Within DFT (r2SCAN), Sr6HgRe12O48 [P422, No. 89] is found to have a cell volume per atom of 20 Å³ per atom. Tl2HfS3 [P21/m] was studied in r2SCAN+rVV10, where its cell volume per atom equals 25 Å³ per atom. LiTlSe [P4/nmm, No. 129] was studied in DFT (r2SCAN), where its cell volume per atom equals 24 Å³ per atom. Within r2SCAN+D4, AlSbO3 [P-31m, No. 162] is found to have a cell volume per atom of 18 Å³ per atom. Within r2SCAN+rVV10, Cs2PdP2 [Cmcm, No. 63] is found to have a cell volume per atom of 30 Å³ per atom. La8Pt7 [R-3, No. 148] (spin polarisation off) was studied in DFT (r2SCAN), where its cell volume per atom equals 27 Å³ per atom. Within DFT (r2SCAN), Li2MoZn7 [Cmmm, No. 65] is found to have a cell volume per atom of 14 Å³ per atom. Ba2ZnWO6 [Fm-3m] was studied in hybrid DFT (HSE06), where its cell volume per atom equals 13 Å³ per atom. In experiments on Ba2ZnWO6 (Fm-3m), the volume is 13.37 Å³/atom (diffraction). YAgS2 [I41md, No. 109] was studied in DFT (r2SCAN), where its cell volume per atom equals 22 Å³ per atom. ordered Rb0.25Li0.75Cl [Pmmm, No. 47] was studied in r2SCAN+rVV10, where its cell volume per atom equals 21 Å³ per atom. KCuThTeS2 [Cmcm, No. 63] was studied in DFT (r2SCAN), where its cell volume per atom equals 30 Å³ per atom. Within DFT (r2SCAN), Na16PdO7 [Fm-3m] is found to have a cell volume per atom of 15 Å³ per atom. Na23Ba6B30 [Pmmm, No. 47] was studied in DFT (r2SCAN), where its cell volume per atom equals 23 Å³ per atom. Ca3Au4P4 [P-3m1] was studied in r2SCAN+rVV10, where its cell volume per atom equals 20 Å³ per atom. Within DFT (r2SCAN), Mg6NiZn2 [P-62m, No. 189] (spin polarisation off) is found to have a cell volume per atom of 18 Å³ per atom. Within r2SCAN+U, Li3MnOF3 [P4/nmm, No. 129] is found to have a cell volume per atom of 9 Å³ per atom. alpha-CsCl [Pm-3m] was studied in r2SCAN+rVV10, where its cell volume per atom equals 34 Å³ per atom. Measurements on CsCl (Pm-3m) find a volume of 35.04 Å³/atom (diffraction). Li4BaCd [Cmcm] was studied in DFT (r2SCAN), where its cell volume per atom equals 27 Å³ per atom. Ga12P10Se2S [P21, No. 4] was studied in hybrid DFT (HSE06), where its cell volume per atom equals 21 Å³ per atom. Li4Ba2AlP [Pmm2, No. 25] was studied in DFT (r2SCAN), where its cell volume per atom equals 26 Å³ per atom. Within r2SCAN+U+rVV10, MnBr3 [R-3c] is found to have a cell volume per atom of 26 Å³ per atom. Be2BN [P-3m1, No. 164] was studied in DFT (r2SCAN), where its cell volume per atom equals 7 Å³ per atom. RbRhP [P4/nmm, No. 129] was studied in r2SCAN+rVV10, where its cell volume per atom equals 29 Å³ per atom. PdTa2S6 [C2/m] was studied in r2SCAN+rVV10, where its cell volume per atom equals 20 Å³ per atom. Measurements on PdTa2S6 (C2/m) find a volume of 19.25 Å³/atom (diffraction).